DFT results

formula; space group; case; theory; remark; result; measured
Cd2ZnSe2Te; Imm2, #44; -; SevenNet-0 (machine-learned potential); -; ΘD (elastic) 169.8 K; -
ordered Hf0.5Ti0.5SiO4; Cmmm, #65; SL with (m, n) = (2, 2); AM05; -; cell volume per atom 9.6 Å³ per atom; -
TaV; Cmme; 2 + 2 superlattice; DFT (PBE); -; average distance from Ta to its 8 nearest neighbors 2.811 Å; -
TaMoSe4; P-6m2; -; rev-vdW-DF2; -; "unit-cell edge length a 3.374 Å; cell length c 12.94 Å; density 7.716 g/cc; mean NN distance 2.566 Å; average distance from Se to its 3 nearest neighbors 2.566 Å"; -
SnZnSe2; -; sheet; HSE03; doubtful; electron affinity 4.83 eV; -
FeCoB2; Pmn21, #31; -; MACE-MPA-0 (machine-learned potential); -; formation energy per atom -0.37 eV/atom; -
LT-TiPtGe; -; -; DFT-LDA; -; εs 23.8; -
MoTe2; -; free-standing 2D crystal, 2L, θ = 180°, Te atop Te; DFT (PBEsol); -; electron affinity 3.78 eV; -
NbS2; -; sheet; r2SCAN meta-GGA; doubtful: it includes the strain energy of another functional's geometry; formation energy per atom -1.21 eV/atom; -
Al2SbAs; Pmm2; 3 + 3 superlattice; DFT (PBE); -; average distance from As to its 4 nearest neighbors 2.521 Å; -
CrPCl; -; free-standing 2D crystal, 2L, θ = 180°, P atop P; r2SCAN+rVV10; -; largest single-site spin moment (m_max) 2.725 Bohr magnetons; -
fcc Pd; -; -; r2SCAN meta-GGA; -; "ħω_p (directional average) 7.277 eV; bulk resistivity × MFP, directional mean 4.475 10⁻¹⁶ Ω m²"; plasma energy 6.5 eV (crystalline, Drude fit)
alpha-Ca; -; -; r2SCAN meta-GGA; -; electronic density of states near the Fermi level (within about 0.4 eV) 1.029 states/eV per atom; -
AgInS2; P-4m2, #115; -; DFT-LDA; -; cell volume per atom 23.3 Å³ per atom; AgInS2 (R-3m): volume 19.76 Å³/atom (diffraction)
Na2MgGeO4; C2/m, #12; -; DFT (PBE); doubtful; mh* (harmonic average over directions) 1.122 m_e; -
PtSe2; -; free-standing 2D crystal, bilayer, one layer rotated by 180°, Se over deeper-lying Se; r2SCAN+rVV10; doubtful; ionization energy 5.21 eV; -
CsTlCl3; Fm-3m, #225; -; DFT (PBE); -; "unit-cell edge length a 11.34 Å; density 4.042 g/cc; mean NN distance 2.955 Å; average distance from Tl to its 6 nearest neighbors 2.835 Å"; -
NbWMo2C2Si2; P3m1, #156; SL with (m, n) = (1, 1); PET-OMat-S (machine-learned potential); -; B0 237 GPa; -
MgZnSi2S6; P1; 1 + 1 superlattice; PET-OMAD-S+D3(BJ) (machine-learned potential); -; "shear modulus (VRH average) 17.33 GPa; E_VRH 45.02 GPa; max. Γ phonon freq. (computed cell) 614.9 cm⁻¹; Poisson's ratio from the Hill-averaged bulk and shear moduli 0.299; longitudinal sound velocity vl (polycrystalline) 4.656 km s⁻¹; polycrystalline shear wave velocity 2.493 km s⁻¹"; -
ordered Ga0.75Al0.25Sb0.5As0.5; Pmm2, #25; SL with (m, n) = (2, 2); DFT (PBEsol); -; theoretical energy gap 0.16 eV; -
TiVGe2Si2; F222, #22; SL with (m, n) = (1, 1); DFT (PBE); -; theoretical energy gap 0.00 eV; -
LaPd2Sb2; P4/nmm; -; PET-MAD-S 1.6 (machine-learned potential); -; cell volume per atom 22.9 Å³ per atom; -
In2AlGaO6; P-6m2; 1 + 1 superlattice; MACE-MPA-0+D3(BJ) (machine-learned potential); -; ΘD (elastic) 529.3 K; -
ordered In0.5Ga0.5S0.5Se0.5; -; free-standing 2D crystal, two monolayers stacked with a 180° twist, selenium above indium; r2SCAN+D3(BJ); -; theoretical energy gap 1.69 eV; -